How well do first-principles methods describe HoPo (Fm-3m)?

Volume: calculated: r²SCAN+rVV10 30.4 Å³/atom | expt.: 29.79 Å³/atom (diffraction)